{"formula": "CuInTe2", "sg": "Pmn21", "xc": "PET-MAD-S 1.6 (machine-learned potential)", "bulk modulus [GPa]": 45, "experimental value": "CuInTe2 (I-42d): bulk modulus = 36 GPa"}
{"formula": "MgS", "sg": "P42/mnm", "xc": "r2SCAN+D3(BJ)", "mean electronic relative permittivity": 3.631, "long-wavelength refractive index (mean over directions)": 1.905, "birefringence (extraordinary less ordinary index)": -0.004, "experimental value": "MgS (halite type, Fm-3m): refractive index = 2.272 (at 589 nm); MgS (rock salt, Fm-3m): electronic permittivity = 5.1"}
{"formula": "vanadium sulfide VS", "sg": "Pnma", "case": "(001) biaxial strain, ε = +1%", "xc": "CHGNet 0.3.0 (machine-learned potential)", "energy relative to the unstrained cell [meV/atom]": 1.696, "mean in-plane stress, positive in tension [GPa]": 1.639}
{"formula": "AuCu4", "sg": "I4/m", "xc": "WC", "remark": "without LO-TO splitting", "top optical phonon [cm⁻¹]": 226}
{"formula": "cubic ZnS", "case": "uniaxially strained by -3% along [001], zero transverse strain", "xc": "r2SCANh", "calculated smallest direct gap [eV]": 3.459, "experimental value": "unstrained ZnS (sphalerite, F-43m): band gap = 3.6 eV (at Γ)"}
{"formula": "TiNbMo3", "sg": "R3m", "xc": "rev-vdW-DF2", "density of states within about 0.2 eV of the Fermi level [states/eV per atom]": 0.669}
{"formula": "Cu2Ag", "sg": "P4/nmm", "xc": "HSE", "volume [Å³ per atom]": 14.6}
{"formula": "strontium titanium fluoride SrTiF5", "sg": "C2/c", "case": "P = 6 GPa", "xc": "r²SCAN", "net moment [μB per atom]": 0.14}